Computed values

With r²SCAN+U, we obtain for the CuReO<sub>4</sub> (112) surface (Cmcm) a surface energy σ of 0.19 J m⁻².

Calculations on RbBa<sub>4</sub>Zr<sub>4</sub>N<sub>8</sub>F (P4/nmm) with r2SCAN meta-GGA yield a computed band-gap energy of 0.00 eV.

With HSEsol, we obtain for LiDy<sub>2</sub>NbO<sub>6</sub> (R3) (remark: 4f levels left out) a computed band-gap energy of 5.60 eV.

Calculations on Ag<sub>2</sub>BeSiS<sub>4</sub> (I-42m) with HSE06 hybrid DFT yield a formation energy of -0.60 eV atom⁻¹.

Calculations on Mg3BeS4 (R3m) with r2SCAN meta-GGA yield a density of 2.52 g/cm³, an energy relative to competing phases of 115 meV/atom and a cohesive energy (E<sub>coh</sub>) of 4.04 eV atom⁻¹.

With Boltzmann equation in r²SCAN+rVV10, we obtain for Td-MoTe<sub>2</sub> (remark: without scattering by electrons; metallic, and in good metals electrons carry most of the heat; the lattice part leaves out scattering by electrons, so may be too high) a ratio of maximum to minimum directional lattice thermal conductivity at 300 K from the Boltzmann transport equation with the r2SCAN functional of 11.31, a smallest eigenvalue of the κ<sub>L</sub> tensor at 300 K (r2SCAN-BTE) of 1.10 W m-1 K-1 and a r2SCAN BTE lattice thermal conductivity at 300 K, averaged over x, y and z of 7.72 W m-1 K-1. Experiment gives MoTe2 (P63/mmc) a thermal conductivity of 2.5 W/(m K) (single crystal, along c, 300 K, TDTR).

Calculations on Pd<sub>2</sub>H<sub>3</sub> (R-3c) with r2SCAN meta-GGA yield a density of 8.98 g/cm³, a cohesive energy (E<sub>coh</sub>) of 3.04 eV atom⁻¹ and an electronic DOS g(E<sub>F</sub>) of 0.177 per eV per atom.

With HSE06 hybrid DFT, we obtain for Si<sub>2</sub>OS<sub>3</sub> (P-4n2) a computed min. direct gap of 3.83 eV.

Calculations on V<sub>2</sub>O<sub>5</sub> (C2) with HSE06 hybrid DFT yield a computed min. direct gap of 2.49 eV. In the lab, V2O5 (Pmmn) shows a smallest direct gap of 2.3 eV (powder, diffuse reflectance).

Calculations on BaCu<sub>2</sub>O<sub>4</sub> (Pnma) with r²SCAN+U yield a shear modulus of 26 GPa and a Young's modulus E of 68 GPa.

Calculations on Zn2InPS2 (Imm2) with r²SCAN+rVV10 yield a volume per atom of 21.4 Å³/atom.

Calculations on Ni<sub>5</sub>Be<sub>4</sub>Si<sub>2</sub> (P-3m1) with r2SCAN meta-GGA yield a ρ(300 K) of 10.7 μΩ cm.

Calculations on Rb2PtAs2 (Cmcm) with r²SCAN+rVV10 yield a net magnetization of 0.00 Bohr magnetons per atom.

With Boltzmann equation in r²SCAN+rVV10, with Be's mass set to 72.6, we obtain for chalcopyrite BeGeN<sub>2</sub> (temperature: 300, mass of: Be, mass: 72.6) a wave-like tunneling fraction of the lattice thermal conductivity at 300 K from the Boltzmann transport equation in r2SCAN with the mass of one element altered of 0.00 %, a Γ<sub>4ph</sub>/Γ<sub>total</sub> of heat-carrying phonons at 300 K (r2SCAN, BTE, mass of one element changed) of 3.0 %, a Λ<sub>50</sub> at 300 K (phonon BTE, r2SCAN, mass of one element changed) of 158.4 nm, an a-axis lattice thermal conductivity κ<sub>lat</sub> at 300 K with mass substitution on one element (r2SCAN, phonon BTE) of 64.52 W m-1 K-1, a b-direction κ<sub>ph</sub> at 300 K from the Peierls–Boltzmann equation at the r²SCAN level, with one element assigned a different atomic mass of 64.52 W m-1 K-1 and a κ<sub>ph</sub> ∥ c (300 K, phonon BTE, DFT-r2SCAN, modified mass for one element) of 72.59 W m-1 K-1.

Calculations on LiAgIn<sub>2</sub>Te<sub>4</sub> (P222<sub>1</sub>) with HSE06 hybrid DFT yield a computed band-gap energy of 1.57 eV.

Calculations on r-BN (R3m) with an optimally tuned hybrid yield a computed band-gap energy of 6.60 eV. In the lab, it shows an optical gap of 5.95 eV (3-layer polytype, 8 K, micro-photoluminescence).

Calculations on ordered Ge<sub>0.75</sub>Si<sub>0.25</sub>O<sub>2</sub> (P3<sub>2</sub>21) with r2SCAN meta-GGA yield a net magnetization of 0.00 Bohr magnetons per atom.

Calculations on LiCaPO<sub>4</sub> (P31c) with r2SCAN meta-GGA yield a net magnetization of 0.00 Bohr magnetons per atom.

With HSE06 hybrid DFT, we obtain for Hf3Zr3N8 (Pmmn) a net magnetization of 0.00 Bohr magnetons per atom.

With r²SCAN+rVV10, we obtain for CsDyCdTe3 (Cmcm) a formation energy of -1.30 eV atom⁻¹.

With r2SCAN meta-GGA, we obtain for Lu<sub>5</sub>YN<sub>4</sub> (R-3m) a volume per atom of 16.7 Å³/atom.

Calculations on the CaPb<sub>5</sub> (151) surface (Cmmm) with r2SCAN meta-GGA yield a surface energy σ of 0.35 J m⁻².

With strained cells' levels (r²SCAN, without spin-orbit coupling), we obtain for Mg<sub>2</sub>As<sub>2</sub>Te<sub>2</sub>Se<sub>3</sub> (P-3m1) (temperature: 600, bands: hse06, carriers: electrons, doping: 19) a CBM deformation potential E<sub>def</sub> of 3.7 eV.

With Boltzmann equation in r²SCAN+U, we obtain for MgMnGe2O6 (R3) (temperature: 300) a r2SCAN+U BTE mode-averaged phonon linewidth normalized by frequency at 300 K of 1.53 % and a proportion of κ<sub>lat</sub> due to intermode phonon tunnelling at 300 K (Boltzmann transport, r²SCAN+U) of 2.88 %.

With DFT-LDA, we obtain for IrTe2 (P2/m) a bulk elastic modulus of 95 GPa. Measurements on IrTe2 (P-3m1) find a bulk modulus of 132 GPa.

Calculations on ordered LiSr<sub>0.5</sub>Ca<sub>0.5</sub>CuSiS<sub>4</sub> (P1) with r2SCAN meta-GGA yield a maximum shear-mode piezoelectric charge coefficient of 59.3 pC/N, a maximum thickness-shear mode (TSM) coupling k² of 18.8 % and a clamped piezoelectric film sensing FoM of 8.9 GV/m.

With r2SCAN meta-GGA, we obtain for the CoNi<sub>2</sub>Pt (212) surface (P4/mmm) a work function φ of 4.72 eV.

With r2SCAN meta-GGA, we obtain for the Sn4GePI(013) surface (Fdd2, #43) a surface energy σ of 0.32 J m⁻².

With TASK, we obtain for Ba<sub>3</sub>La<sub>4</sub>O<sub>9</sub> (R3) a computed TASK lowest direct band gap minus fundamental band gap of 0.00 eV.

Calculations on Ta2NbRu3 (Pmma) with r2SCAN meta-GGA yield a net magnetization of 0.00 Bohr magnetons per atom.

Calculations on SiF<sub>2</sub> (Cmcm) with r²SCAN with independent particles and HSE06's gap, at long wavelengths yield an IPA birefringence Δn(0) in the static limit of 0.534 and an independent-particle refractive index in the long-wavelength limit of 1.62.

With r2SCAN meta-GGA, we obtain for the monoclinic Dy<sub>2</sub>O<sub>3</sub> (20-1) surface (remark: 4f levels left out) an ionization potential (IP) of 6.45 eV.